Ir2CoNi5Si8 (Pm) (+1% uniaxial strain along [010]) was studied in MACE-MPA-0 (machine-learned potential), where its energy relative to the unstrained cell equals 0.233 meV/atom and its uniaxial stress, positive in tension equals 0.583 GPa. Within DFT (LDA), tetragonal Ca1 O6 Sr1 Ti2 (I-42m) (under biaxial strain of +1.6% in the (001) plane, other dimensions fixed) (remark: doubtful) is found to have a mean electron effective mass of 0.78 electron masses. Within MS2, rhombohedral Mg1 O8 Tc4 (R-3m) is found to have a computed band gap of 0.00 eV. monoclinic ordered Ge0.125Si0.875 (Pm) (+3% shear deformation between [010] and [100]) was studied in PBE0@PBE, where its computed band gap equals 1.44 eV. trigonal Te (P3121) (-1% biaxial strain in the (0001) plane) was studied in PBE+D4, where its volume equals 32.3 Å³ per atom. In experiments on unstrained Te (P3121), the volume is 34.00 Å³/atom (diffraction). rhombohedral Fe1 O6 Sb2 Sc1 (R3m) was studied in DFT (PBE), where its net magnetic moment equals 0.50 μB per atom. Within DFT (PBE), tetragonal Ca2 Cr1 O6 Ti1 (P4/mmm) is found to have a density of states within about 0.2 eV of the Fermi level of 0.311 states/eV per atom, a spin polarisation near the Fermi level of 99.41 % and a largest spin moment on one atom of 1.826 μB. Within HSEsol, rhombohedral Li2 O6 Ti1 W1 (R3) (at 9 GPa) is found to have a computed band gap of 4.95 eV. trigonal Mo3 N6 W1 Zr2 (P3m1) (biaxial ε_∥ = +1%, (11-20) plane) was studied in DFT (r2SCAN), where its strain normal to the (11-20) plane equals -0.727 %. Within DFT (PBEsol), a sheet of NbS2 (+6% biaxial strain in its plane) is found to have a computed band gap of 0.00 eV. Within DFT (PBE), hexagonal Ni2In (at 8 GPa) (remark: doubtful: the average over energy may be far from the value at the Fermi level itself, and can even change the other way) is found to have a density of states within about 0.2 eV of the Fermi level of 0.619 states/eV per atom. Within SevenNet-l3i5 (machine-learned potential), orthorhombic B2 In1 Mn2 (Cmmm) is found to have a shear modulus (Hill average) of 59.99 GPa, a Young's modulus (Hill average) of 159.9 GPa, a Poisson's ratio (Hill average) of 0.333, a longitudinal speed of sound in a polycrystal of 5.608 km/s, a transverse speed of sound in a polycrystal of 2.805 km/s and an elastic Debye temperature of 424.7 K. cubic Ba1 O6 Ru2 Sr1 (Fm-3m) (biaxial ε_∥ = -3%, (001) plane) was studied in DFT (PBE), where its density equals 6.967 g/cm³, its mean distance to the nearest neighbour equals 2.128 Å, its shortest distance from Ru to its first shell of neighbours equals 1.943 Å, its longest distance from Ru to its first shell of neighbours equals 2.064 Å and its strain normal to the (001) plane equals 3.053 %. Within DFT (PBE), trigonal As2 In6 P3 Sb1 (P31m) is found to have a volume of 29.0 Å³ per atom. Within LAK, cubic C1 Co3 Li1 (Pm-3m) is found to have a net magnetic moment of 1.03 μB per atom. hexagonal Co6 La1 Sn4 Y1 (P6/mmm) was studied in PET-OMat-S (machine-learned potential), where its shear modulus (Hill average) equals 68.55 GPa, its Young's modulus (Hill average) equals 171.9 GPa, its elastic constant C11 equals 191.3 GPa, its elastic constant C12 equals 57.90 GPa, its elastic constant C13 equals 75.57 GPa and its elastic constant C33 equals 262.5 GPa. trigonal As1 Ga2 N1 (P3m1) was studied in DFT (PBEsol), where its density equals 5.700 g/cm³, its mean distance to the nearest neighbour equals 2.090 Å, its lattice constant a equals 3.569 Å, its lattice constant c equals 6.032 Å and its mean distance from the N site to its 4 nearest neighbours equals 2.077 Å. HfMo3N4 (P2/m) (+4.5% shear strain between [001] and [010]) was studied in DFT (PBE), where its density of states within about 0.2 eV of the Fermi level equals 0.442 states/eV per atom, its energy relative to the unstrained cell equals 15.48 meV/atom and its shear stress equals 10.43 GPa. Within DFT (PBE), WMoTe4 (P-6m2) is found to have a computed band gap of 0.76 eV. trigonal Ag2 Cu1 Ge1 (P3m1) (at 5 GPa) was studied in DFT (PBE), where its lattice constant a equals 2.879 Å, its lattice constant c equals 8.790 Å, its density equals 9.264 g/cm³ and its mean distance to the nearest neighbour equals 2.672 Å. Within PET-OMat-S+D3(BJ) (machine-learned potential), orthorhombic tantala (Pmmn) (biaxial ε_∥ = -1.5%, (100) plane) is found to have a volume of 13.7 Å³ per atom. In the lab, unstrained Ta2O5 (Pmmm) shows a volume of 12.73 Å³/atom (diffraction). Within DFT (r2SCAN), orthorhombic silicon dioxide (Ima2) is found to have a computed band gap of 6.39 eV. Experiment gives SiO2 (phase not stated) a band gap of 9.0 eV (300 K). δ3-molybdenum mononitride was studied in DFT (PBEsol), where its lattice constant a equals 5.687 Å, its lattice constant c equals 5.623 Å, its density equals 9.276 g/cm³, its mean distance to the nearest neighbour equals 2.133 Å, its shortest distance from Mo to its first shell of neighbours equals 2.118 Å and its longest distance from Mo to its first shell of neighbours equals 2.204 Å. In experiments on it, a = 5.742, c = 5.619 Å (hexagonal delta, powder XRD). In experiments on MoN (hexagonal), the density is 9.18 g/cm³ (theoretical density). Within r²SCAN+rVV10, tetragonal platinum dibismuthide (I4/mmm) is found to have a volume of 24.9 Å³ per atom. In the lab, PtBi2 (Pa-3) shows a volume of 25.09 Å³/atom (diffraction). orthorhombic C1 Ge1 Si2 (Pmm2) was studied in DFT (r2SCAN), where its density of states within about 0.2 eV of the Fermi level equals 0.101 states/eV per atom. Within PBE+U, ScMn4O8 (P63mc) is found to have a formation energy of -2.30 eV per atom. Within DFT (PBE), rhombohedral C2 N3 Ti5 (R-3m) is found to have a density of states within about 0.2 eV of the Fermi level of 0.319 states/eV per atom. hexagonal C1 Ge1 Sn2 (P-6m2) was studied in rev-vdW-DF2, where its volume equals 21.3 Å³ per atom. Within DFT (PBE), monoclinic In1 N4 Sc1 Y2 (C2/m) (biaxial ε_∥ = +1%, (100) plane) (remark: without LO-TO splitting) is found to have a highest zone-center phonon frequency of 543 cm⁻¹. Within PBE+D3(BJ), monoclinic Pt1 Se4 V1 (C2/m) (biaxial ε_∥ = -2.4%, (100) plane) is found to have a net magnetic moment of 0.19 μB per atom. orthorhombic In2 O1 Te1 (Ima2) was studied in MACE-MPA-0 (machine-learned potential) (remark: doubtful: it relaxed to a cell whose proportions differ from the given one's by over 8%), where its formation energy equals -0.61 eV per atom. Within SCAN, a sheet of NbSe2 (+2.4% biaxial strain in its plane) is found to have a density of states within about 0.2 eV of the Fermi level of 0.952 states/eV per atom, an energy relative to the unstrained cell of 15.05 meV/atom and a mean in-plane stress, positive in tension of 2.823 N/m.